Computed values

CdSiO₃ [R3̄, #148]; HSE06; calculated smallest direct gap 4.260 eV; vs expt.: CdSiO3 (P21/c): band gap = 5.1 eV (powder, 10 K, synchrotron UV-VUV luminescence excitation edge)
V₂AlC MAX phase, ε = -3% along [112̄0], all other strain components zero; HSE06 (remark: without LO-TO splitting); highest zone-center phonon frequency 754 cm-1
Ca₃Pb₆BiSb₂ [C2/m, #12]; HISS; density of states within about 0.4 eV of the Fermi level 0.425 states/eV per atom
Ca₂PtGaO₆ [R3̄, #148]; r2SCAN; volume 11.3 Å³/atom